First-principles data

Ga2Sn2S5 (space group Pna21, orthorhombic) | r2SCANh | cell volume per atom: 24.2 Å³/atom; vs measured: volume = 23.33 Å³/atom (diffraction)
GdFeO3-type barium zirconium sulfide | HSE06+D3 | cell volume per atom: 24.0 Å³/atom
SrMgSnSe4 (space group Fdd2, orthorhombic) | AM05 | cell volume per atom: 28.7 Å³/atom; vs measured: volume = 28.47 Å³/atom (293 K, diffraction)
BiTaO4 (bismuth tantalate) (space group Pnna, orthorhombic) | MS2 | cell volume per atom: 13.8 Å³/atom; vs measured: volume = 13.72 Å³/atom (diffraction)